Simulation summary

DFT-r2SCAN gives Sn3Pb5O12 in P1 ((001) plane strained biaxially by +1%, remaining dimensions unchanged) (remark: without LO-TO splitting) a maximum zone-center phonon frequency (no LO-TO splitting) of 612 1/cm.

PET-OMat-S+D3(BJ) (machine-learned potential) gives InGa3Te2Se2 in R3m an average volume per atom of 28.3 A^3/atom.

r2SCAN+D3(BJ) predicts that Li5Cu3 in P4/mmm (in the unit cell of Au5Cu3) has a D(E) averaged from about 0.2 eV below to about 0.2 eV above EF of 0.317 states/eV per atom.

DFT-r2SCAN gives LaCu2P2 in P-3m1 a ΔEf of -0.80 eV/atom.

PET-OMAD-S+D3(BJ) (machine-learned potential) predicts that In8PAs5Sb2 in R3m has an incompressibility of 56 GPa.

r2SCAN+rVV10 gives Sc2Se3 in Pnma a crystallographic density Dx of 5.175 g/cm³, a mean NN distance of 2.743 Å, a unit-cell parameter a of 10.55 Å, a unit-cell edge length b of 3.769 Å, a c lattice constant of 10.55 Å and a mean distance between the Sc site and its first-shell neighbors of 2.768 Å. As measured, Sc2Se3 (Sc2S3 type, orthorhombic, Fddd) has a density of 4.55 g/cm³ (298 K).

MS0 gives HfSe2 in P21/c a ΔEf of -1.24 eV/atom.

HLE17 predicts that ZrPd2O6 in P-31m has a directional harmonic mean hole mass ⟨1/mh*⟩⁻¹ of 1.714 m_0.

HISS predicts that Na4Au2PBi in Amm2 has a calculated E_gap of 0.86 eV.

DFT (LDA) gives Ge3HfO8 in C2/m a calculated E_gap of 2.01 eV.

DFT-PBEsol predicts that RbK3Na2P2 in P3m1 has an incompressibility of 18 GPa.

HSE03 gives Ga2TeSe in R3m (under biaxial strain of -1.5% in the (0001) plane) a calculated E_gap of 1.53 eV. Experiment gives GaTe0.5Se0.5 (alloy, monoclinic, C2/m) a band gap of 1.8 eV (nanostructure, photoluminescence).

DFT-HSE06 predicts that VMo2 in C2/m has an average volume per atom of 14.5 A^3/atom.

BLYP gives hR24-WB3 in R-3m an average volume per atom of 9.5 A^3/atom.

DFT-PBEsol gives LaScS2 in P4/mmm a ΔEf of -1.96 eV/atom.

WC predicts that AgHI2 in I4/mcm has a calculated minimum direct energy gap of 0.902 eV.

DFT (LDA) predicts that CaO ((110) plane strained biaxially by +2%, remaining dimensions unchanged) has a calculated E_gap of 3.46 eV. Experimentally, unstrained CaO (Fm-3m) has a band gap of 6.9 eV (direct, optical).

SevenNet-l3i5+D3(BJ) (machine-learned potential) predicts that Sr4CaS5 in I4/mmm (remark: without LO-TO splitting) has a maximum zone-center phonon frequency (no LO-TO splitting) of 285 1/cm.

AM05 gives Sn3Ge8C in P3m1 a D(E) averaged from about 0.4 eV below to about 0.4 eV above EF of 0.207 states/eV per atom.

DFT-r2SCAN predicts that KPSSe2 in Immm (remark: doubtful) has a directional harmonic mean hole mass ⟨1/mh*⟩⁻¹ of 0.781 m_0.

MS2 gives ScNbV4 in F-43m (remark: doubtful: it includes the strain energy of another functional's geometry) a ΔEf of 0.15 eV/atom.

DFT (LDA) predicts that Al5P2As2Sb in R3m has a directional harmonic mean hole mass ⟨1/mh*⟩⁻¹ of 0.283 m_0.

MACE-MPA-0 (machine-learned potential) predicts that BaSr2CdTe4 in P2/m has an average volume per atom of 37.4 A^3/atom.

DFT-HSE06 gives YB2 in I4/mmm (remark: without LO-TO splitting) a maximum zone-center phonon frequency (no LO-TO splitting) of 1138 1/cm.

r2SCAN+rVV10 predicts that IrPd in P4/mmm has a ρλ figure of merit for basal-plane transport of 4.974 10⁻¹⁶ Ω m² and a ρλ product along [001] of 4.804 10⁻¹⁶ Ω m².

DFT-PBEsol gives NbW3 in P4/mmm a θD from the mean sound velocity of 368.3 K.

DFT-PBEsol gives TaMoRh6 in P-6m2 a ΔEf of -0.44 eV/atom.

HISS predicts that V5Cu in Cmmm has a calculated E_gap of 0.00 eV.

DFT-PBEsol gives HfAuGa in F-43m a ΔEf of -0.53 eV/atom.

DFT-PBEsol predicts that BeAg2GeS4 in I-42m has a θD from the mean sound velocity of 300.5 K.

DFT-HSE06 predicts that Mg3Y6Al2In in Immm (+4.5% shear, axes [010] and [001]) has a D(E) averaged from about 0.4 eV below to about 0.4 eV above EF of 0.471 states/eV per atom, a ΔE vs. the undeformed cell of 10.32 meV atom⁻¹ and a tangential stress of 2.886 GPa.

SevenNet-l3i5 (machine-learned potential) predicts that Mg3Zn3SiO8 in C2/m has a modulus of rigidity (Hill average) of 67.68 GPa, a Young's modulus E in the Hill approximation of 175.7 GPa, a Poisson's ratio νH in the Hill approximation of 0.298, a longitudinal wave velocity of the polycrystalline aggregate of 7.165 km/s, a vt (polycrystal) of 3.842 km/s and a θD from the mean sound velocity of 587.8 K.